Computed values

compound & symmetry & case & experiment & method & remark & result \\
\hline
tetragonal InAlSb2 & P-4m2 & [001]–[110] shear strain: +3% & - & DFT (PBE) & - & hole effective mass (harmonic mean over directions) 0.114 mₑ; E(ε) − E(0) 2.852 meV/atom; shear stress 0.913 GPa \\
rhombohedral Hf3Si3N8 & R3 & - & - & RPBE & doubtful: it includes the strain energy of another functional's geometry & ΔE_f -0.9 eV atom⁻¹ \\
γ-gallium selenide & R3m & (0001) biaxial strain, ε_∥ = +1.6%, ε_⊥ = 0 & unstrained GaSe (R3m): band gap = 2.0 eV & HSE06@PBE & doubtful: the step to a band edge, which was taken from another method's bands, may not hold here & computed band gap E_g 1.0 eV \\
trigonal Cu2GaAlO4 & P-3m1 & under uniaxial strain of -0.5% in the [11-20] direction & - & revTPSS & doubtful & hole effective mass (harmonic mean over directions) 3.305 mₑ \\
tetragonal Pr2MgSnO6 & P4/mmm & under 2.5 GPa pressure & - & DFT (PBEsol) & - & computed band gap E_g 0.0 eV \\
rhombohedral KLiBi2O6 & R3 & lattice parameters set to KLiNb2O6 values & - & HSE06@PBE & - & computed band gap E_g 1.3 eV \\
rhombohedral HZO & R-3m & under 3 GPa pressure & - & DFT (r2SCAN) & - & average electron effective mass 0.94 mₑ \\
bcc Fe & Im-3m & - & saturation moment per atom = 2.2 μB (bcc, 0 K) & DFT-LDA & - & net magnetic moment μ 2.1 Bohr magnetons per atom \\
monoclinic ScAl3N4 & Pm & - & - & DFT (r2SCAN) & - & V/N 11 Å³/atom \\
K2NaCl3 & P-3m1 & -0.75% biaxial strain in the (0001) plane & - & DFT (PBEsol) & - & E(ε) − E(0) 0.429 meV/atom; average in-plane stress (tensile positive) -0.236 GPa \\
triclinic ZrW3O8 & P1 & - & - & DFT (PBE) & - & N(E) within ~0.4 eV of E_F 0.408 states/eV per atom \\
tetragonal FeCo2Pt3Ni2 & P4mm & - & - & MACE-MPA-0 (machine-learned potential) & - & V/N 13 Å³/atom \\